[r²SCAN] epsilon-silver vanadium oxide: computed band gap = 1.18 eV; vs expt.: Ag2V4O11 (C2/m): band gap = 2.1 eV (nanostructure, UV-vis absorption)
[r²SCAN] NiLa2Ba6C in No. 164, spin polarization neglected: crystallographic density D_x = 4.41 g/cm³, energy of cohesion = 3.21 eV per atom, N(E_F) = 1.232 per eV per atom